First-principles data

Within HSE, PdIn2 [I4/mcm] is found to have an average volume per atom of 20.6 Å³/atom.
Within MVS, As incorporated on the Ge sublattice (As_Ge) in orthorhombic CuGeO3 [Pmma] (1 in 8) (remark: not the ground state; doubtful: the moment doesn't fit the electron count, so bands are partly filled on this k-mesh) is found to have a cell spin magnetic moment of 4.001 μ_B and a largest local magnetic moment (spin contribution) of 0.597 μ_B.
Within GLLB-SC, a two-dimensional crystal of As2Se3 [P-3m1] (1 layer) is found to have a computed VBM–CBM gap of 1.26 eV. In the lab, As2Se3 (P21/c) shows a band gap of 1.99 eV (an indirect gap, at 10 K, by electroabsorption, on a single crystal).
Within HISS, the (0 0 1) BaY3Ru surface [Pmma] (13.3 Å film) is found to have a computed VBM–CBM gap of 0.00 eV.